First-principles data

CaMg2Rh (space group No. 63), neutral point defect V_Ca, 32-atom cell, chemical potentials of the pure elements by PET-OMat-S (machine-learned potential) => E_form 2.18 eV
Ba2Pt4InSn (space group P-3m1), (10-10) surface, 4.0 Å film by r²SCAN+SOC => D(E) averaged from about 0.2 eV below to about 0.2 eV above EF 0.551 states/eV per atom
CaY2Cu6 (space group P6/mmm) by DFT-LDA => D(E) averaged from about 0.4 eV below to about 0.4 eV above EF 0.578 states/eV per atom
Ta2Ru5Co (space group No. 123), point defect Nb_Ta (next to 4 Co and 8 Ru), 25% Nb-doped by HSE06 hybrid DFT => D(E) averaged from about 0.4 eV below to about 0.4 eV above EF 0.838 states/eV per atom
AuGa, (10-10) film, about 10 Å thick, with Pb for the outermost Ga by DFT-LDA (remark: doubtful) => D(E) averaged from about 0.2 eV below to about 0.2 eV above EF 0.385 states/eV per atom
GaSe (space group P-6m2), Mg substituting for Ga (site 1 of 2), 1 in 16 by MS1 (remark: doubtful) => total spin moment per cell 0.379 μB, maximum atom-resolved spin moment 0.063 μB
Cs2CuMnI2Cl4 (space group No. 69) by HSE06 hybrid DFT => maximum atom-resolved spin moment 4.418 μB
BaGa2SiSe6 (space group No. 1), neutral point defect V_Se (site 4 of 6), 30-atom simulation cell by DFT-LDA => calculated widest DOS gap near the Fermi level EF 1.912 eV, calculated E_LUMO − E_HOMO 1.912 eV; vs experiment: undoped BaGa2SiSe6 (alloy, R3): band gap 2.88 eV
Pt7AlGe2 (space group No. 139) by DFT-LDA => D(E) averaged from about 0.2 eV below to about 0.2 eV above EF 0.442 states/eV per atom
Ti2Rh3Cu(10-10) surface (space group No. 164), slab thickness = 7.4 Å by HSE06 hybrid DFT => calculated band gap Eg 0.00 eV
ordered RhIn0.2Al0.8 (space group No. 123), point defect Tl_Al (site 1 of 2), 1-in-16 replacement by r2SCAN meta-GGA => unit-cell parameter a 2.986 angstrom, c 15.83 angstrom, mean dopant–neighbour distance over the 8 closest atoms 2.675 angstrom, relative change in volume per atom 1.739 %
Al2SiTe(110) surface (space group No. 122), slab thickness = 10.5 Å by r2SCAN meta-GGA => calculated min. direct gap 1.000 eV
WCo (space group No. 194), point defect Ir_Co, 1-in-18 replacement by SOGGA => ΔE_sub 0.04 eV
Fe2SnPb3 (space group Fmm2) by r2SCAN meta-GGA => average distance between Pb and its 15 nearest neighbours 3.368 angstrom
NbVO5 (space group No. 62), point defect Mn_V, 1-in-4 replacement by PBEsol+SOC => total spin moment per cell 2.001 μB, maximum atom-resolved spin moment 1.404 μB, largest orbital moment magnitude on any atom 0.044 μB
strontium nitride hydride (Sr2NH) (space group No. 166), neutral point defect V_Sr, 28-atom simulation cell by HSE06 hybrid DFT => calculated widest DOS gap near the Fermi level EF 1.415 eV, calculated E_LUMO − E_HOMO 0.922 eV, total spin moment per cell 2 μB, maximum atom-resolved spin moment 0.623 μB
LaFeCoB2 (space group No. 119) by r²SCAN+rVV10 => mean atomic volume 13.3 Å^3/atom
Co3PtPd2, (100) slab, around 11 Å in thickness, indices relative to the ordered structure's axes, outermost Pd exchanged for Ni by HSE06 hybrid DFT => calculated band gap Eg 0.00 eV
ordered KRhSe1.5S0.5 (space group No. 8) by r2SCAN meta-GGA => shear modulus (VRH average) 34.09 GPa, Young's modulus (Voigt–Reuss–Hill average) 86.40 GPa, mixing energy relative to KRhSe2 and KRhS2 in the P-3m1 structure 7.721 meV/atom, Voigt-Reuss-Hill Poisson ratio ν_VRH 0.267, polycrystalline longitudinal elastic wave velocity vl 4.572 km s⁻¹, transverse elastic wave velocity in the polycrystal 2.577 km s⁻¹
BiGaSnTe (space group R3m), neutral Bi-on-Ga antisite, 28-atom cell, from the pure elements by HSE06+D3(BJ) (remark: doubtful: it includes the strain energy of another functional's geometry) => E_form 0.82 eV
ZrOsAs (space group No. 157), neutral point defect C_i, 27-atom simulation cell by r2SCAN meta-GGA => maximum host-atom displacement 0.349 angstrom
caesium tetrafluoroborate (CsBF4) (space group No. 62), (010) surface, slab thickness = 8.7 Å by r²SCAN+D3(BJ)-ATM+SOC (remark: doubtful: it includes the strain energy of another functional's geometry) => surface formation energy 0.21 J m-2
Ti3CrN4 (space group No. 166) by r2SCAN meta-GGA => mean atomic volume 9.3 Å^3/atom
AsSeCl (space group No. 11), 2D form, 1L nanosheet by r²SCAN+D3(BJ) => energy of cleavage 0.25 J m-2
RbK2Bi (space group No. 187), point defect Na_K (next to 3 Bi and 6 K), 1-in-12 replacement by HSE06 hybrid DFT => calculated widest DOS gap near the Fermi level EF 0.374 eV, calculated E_LUMO − E_HOMO 0.374 eV
RbTeF6, (11-20) film, about 8 Å thick (on the ordered crystal's own axes), with Br for the outermost F by HSE06 hybrid DFT => calculated band gap Eg 0.00 eV
Tl2SiSe3 (space group No. 2), neutral point defect V_Se (site 2 of 3), 36-atom cell, chemical potentials of the pure elements by DFT-LDA (remark: doubtful: it includes the strain energy of another functional's geometry) => E_form 2.00 eV
Mo5Pt4(110) surface (space group No. 139), slab thickness = 5.9 Å by DFT (PBEsol) => D(E) averaged from about 0.2 eV below to about 0.2 eV above EF 0.960 states/eV per atom
ordered MoP0.75As1.25 (space group No. 8), point defect Se_As (site 3 of 5), 1-in-15 replacement by r2SCAN meta-GGA => D(E) averaged from about 0.4 eV below to about 0.4 eV above EF 0.350 states/eV per atom
Ta5Mo (space group Cmmm), (010) surface, 6.9 Å film by HISS (remark: doubtful: it includes the strain energy of another functional's geometry) => surface formation energy 2.97 J m-2
ScCo2ZnGe2 (space group No. 164), point defect Mg_Zn, 1-in-6 replacement by HSE06 hybrid DFT => D(E) averaged from about 0.4 eV below to about 0.4 eV above EF 0.423 states/eV per atom
titanium aluminum carbide 312 MAX phase, point defect Sb_Al, 1-in-8 replacement by optB88-vdW (remark: doubtful: it includes the strain energy of another functional's geometry) => ΔE_sub -0.46 eV